According to MACE-MPA-0 (machine-learned potential), BeCdHgSe3 in Cm, no. 8 has a cell volume per atom of 25.3 Å³ per atom.
At the RPA@PBEsol level, Pt5CuP in P4/mmm, no. 123 (remark: doubtful: it includes the strain energy of another functional's geometry) shows an E_f of -0.22 eV atom⁻¹.
According to HSE06 hybrid DFT, ScBiIn2O6 in P-6m2, no. 187 has a ρ_calc of 6.861 g/cc, an average nearest-neighbour interatomic distance of 2.143 Å, a lattice parameter a of 3.585 Å, a unit-cell parameter c of 25.21 Å and a Sc-site bond length averaged over the 6 nearest neighbours of 2.245 Å.
At the DFT (PBEsol) level, ZnPd2In in P63/mmc, no. 194 (remark: doubtful) shows a near-Fermi-level density of states (DOS, window half-width ≈ 0.2 eV) of 0.370 states/eV per atom.
According to HSE06 hybrid DFT, orthorhombic caesium lead bromide (-2% uniaxial strain parallel to [001]) has a calculated Eg (direct) of 3.843 eV.
According to DFT (PBEsol), Zr2BAs in Cmcm has a near-Fermi-level density of states (DOS, window half-width ≈ 0.2 eV) of 0.398 states/eV per atom.
According to r2SCAN meta-GGA, an isolated sheet of YTeCl (constrained to the BiTeCl lattice) has a calculated VBM–CBM gap of 2.38 eV.
According to r2SCAN+D3(BJ), C5H7N11O6 in P-1, no. 2 has a length of lattice vector b of 7.147 Å, a unit-cell parameter c of 11.82 Å, a ρ_calc of 1.864 g/cc, an average nearest-neighbour interatomic distance of 1.174 Å, a minimum distance from O to its nearest neighbors of 1.217 Å and a longest O–neighbour distance in the first coordination sphere of 1.260 Å. In the lab, it shows a = 6.843, b = 7.191, c = 12.012 Å (single crystal, 150 K, single-crystal X-ray diffraction, on the paper's own axes).
At the r2SCAN meta-GGA level, AgBC4PN3 in R3m (+1.2% uniaxial strain along [11-20]) shows an energy relative to the unstrained structure of 0.020 meV per atom and a stress along the uniaxial loading direction (positive for tension) of 0.139 GPa.
At the PET-OMAD-S (machine-learned potential) level, ordered Sn0.5Ge1.5Pb3 in I-4m2, no. 119 shows an elastic stiffness constant C44 of 17.53 GPa, a Poisson's ratio from the Hill-averaged bulk and shear moduli of 0.340, an isotropic aggregate VP of 2.659 km s⁻¹, an isotropic aggregate VS of 1.308 km s⁻¹ and a Debye temperature from elastic constants of 134.0 K.
At the DFT (PBEsol) level, MnFe2Si in Fm-3m, no. 225 (-2% equibiaxial strain in (001)) shows a cell volume per atom of 10.4 Å³ per atom. Experimentally, unstrained MnFe2Si (Fm-3m) has a volume of 10.92 Å³/atom (diffraction).
At the DFT (PBEsol) level, ordered AlP0.2As0.8 in Imm2, no. 44 (remark: doubtful: two programs disagree under PBEsol) shows a hole effective mass (harmonic mean over directions) of 0.411 mₑ.
According to TM, Cd8S3O2SeTe2 in Pmm2, no. 25 (remark: doubtful: it includes the strain energy of another functional's geometry) has an E_f of -0.54 eV atom⁻¹.
At the DFT (PBEsol) level, Al3BAs3Sb in Amm2 shows a hole effective mass (harmonic mean over directions) of 0.222 mₑ.
At the DFT (PBEsol) level, cubic perovskite cesium cadmium trichloride shows a bulk elastic modulus of 36 GPa.
According to BEEF-vdW, Zr2WMo in P4mm has a cell volume per atom of 19.2 Å³ per atom.
At the MACE-MPA-0 (machine-learned potential) level, 1:2 ordered perovskite barium magnesium tantalum oxide shows a cell volume per atom of 14.1 Å³ per atom. Measurements on it find a volume of 13.65 Å³/atom (diffraction).
At the rVV10 level, C10H24N2NiO6 in C2 (at 2 GPa) shows a total magnetic moment per atom of 0.05 μ_B/atom.
According to N12, Mn2Fe3Co2 in Cm (+5.4% shear strain between [010] and [001]) has a near-Fermi-level density of states (DOS, window half-width ≈ 0.2 eV) of 1.555 states/eV per atom, a spin polarisation near the Fermi level of 9.32 % and a largest single-site spin moment (m_max) of 2.145 μ_B.
At the DFT (PBEsol) level, AgMg5 in I4/mcm, no. 140 shows a cell volume per atom of 22.2 Å³ per atom.
According to DFT-LDA, indium(II) selenide in C2/m, no. 12 (+2% strain along the [100] axis, no transverse cell relaxation) has a calculated VBM–CBM gap of 1.04 eV. Experiment gives unstrained InSe (γ, R3m) a band gap of 1.29 eV.
According to mBEEF, HfNbMoS6 in R3, no. 146 (remark: not the ground state) has a near-Fermi-level density of states (DOS, window half-width ≈ 0.2 eV) of 0.163 states/eV per atom, a spin polarisation near the Fermi level of 33.64 % and a largest single-site spin moment (m_max) of 2.012 μ_B.
At the optPBE-vdW level, MnAl2 in P4/mmm, no. 123 (constrained to the MnGa2 lattice) shows an elastic stiffness constant C12 of -1.03 GPa, an elastic stiffness constant C13 of 37.54 GPa, an elastic stiffness constant C33 of 297.5 GPa, an elastic stiffness constant C44 of 66.78 GPa, a largest single-site spin moment (m_max) of 1.506 μ_B and a Poisson's ratio from the Hill-averaged bulk and shear moduli of 0.205.
At the DFT (PBEsol) level, Pb2SnTi3O9 in P4/mmm, no. 123 (external pressure of 6 GPa) (remark: doubtful) shows a me* of 0.60 mₑ.
At the rMS-RPBEl level, Ta2WCo5 in Pmmm shows a near-Fermi-level density of states (DOS, window half-width ≈ 0.2 eV) of 0.870 states/eV per atom.
At the HSE06 hybrid DFT level, Cs2AgBr7 in I4/mmm, no. 139 shows an E_f of -0.93 eV atom⁻¹.
At the r2SCAN meta-GGA level, Cd2Zn4STe2Se3 in Cm, no. 8 (-2% equibiaxial strain in (001)) shows a calculated Eg (direct) of 1.323 eV.
According to DFT (PBEsol), copper aluminium disulphide in P42/m, no. 84 has an elastic stiffness constant C13 of 3.79 GPa, an elastic stiffness constant C33 of 69.24 GPa, an elastic stiffness constant C44 of 3.45 GPa, a Poisson's ratio from the Hill-averaged bulk and shear moduli of 0.265, an isotropic aggregate VP of 2.880 km s⁻¹ and an isotropic aggregate VS of 1.629 km s⁻¹.
At the PET-MAD-S 1.6 (machine-learned potential) level, ordered Sc0.6In0.2Ga0.2N in Imm2, no. 44 shows an E_f of -1.32 eV atom⁻¹.
According to rev-vdW-DF2, Al5H9 in I4mm, no. 107 has an onset of the high-absorption region (α ≥ 10/μm) of 2.934 eV, a spectral reflectance at 589 nm of 16.28 %, a refractive index at 589 nm of 2.353, a k at 589 nm of 0.000, a refractive index at 193 nm of 1.426 and a k at 193 nm of 1.174.
At the AM05 level, Fe2CoNiGe8 in Immm, no. 71 (+0.8% equibiaxial strain in (010)) shows a near-Fermi-level density of states (DOS, window half-width ≈ 0.4 eV) of 0.407 states/eV per atom, a spin polarisation near the Fermi level of 17.67 % and a largest single-site spin moment (m_max) of 0.637 μ_B.
According to MS1, C30H18 in P21/c (at 6 GPa) (remark: doubtful) has a hole effective mass (harmonic mean over directions) of 0.758 mₑ.